[r²SCAN] D03 Fe₃Ga, (110) surface plane, 4.0 Å thick: workfunction = 4.5 eV
[GGA-PBE] BaMgGe (P4/nmm), (100) surface plane, 6.9 Å thick: workfunction = 3.1 eV
[GGA-PBEsol] half-Heusler YAuSn (F4̄3m), (110) surface plane, 11.7 Å thick: workfunction = 4.0 eV
[GGA-PBEsol] rutile MoO2 (P42/mnm), (001) surface, 6.3 Å film: workfunction = 4.6 eV; vs experiment: MoO2 (P21/c): work function = 5.9 eV (photoemission spectroscopy)
[RPBE] ordered Hf₀.₅Ti₀.₅Si₂ (F222), (110) surface plane, 8.5 Å thick: workfunction = 3.7 eV
[GGA-PBE] tellurium-I, (0001) surface plane, 15.9 Å thick: workfunction = 4.6 eV; vs experiment: Te (A8, P3121): work function = 4.76 eV (photoelectric)
[optB86b-vdW] 3R-niobium(IV) selenide, atomically thin sheet, 3-layer stack: workfunction = 5.8 eV; vs experiment: NbSe2 (P63/mmc): work function = 5.9 eV
[GGA-PBEsol] L12 Fe₃Ni (Pm3̄m), (111) surface plane, 4.0 Å thick: workfunction = 4.9 eV
[TPSS] Ba₃Cd₂Sb₄ (C2/m), (010) surface plane, 9.9 Å thick (remark: doubtful): workfunction = 3.3 eV
[GGA-PBE] VTaC₂ (R3̄m), (101̄0) surface plane, 5.3 Å thick: workfunction = 4.3 eV
[GGA-PBEsol] Ti₂NbCN₂ (P3̄m1), (101̄0) surface plane, 5.3 Å thick: workfunction = 4.0 eV
[GGA-PBE] Mn₂AlSb (P2₁), (001) surface plane, 9.9 Å thick: workfunction = 4.2 eV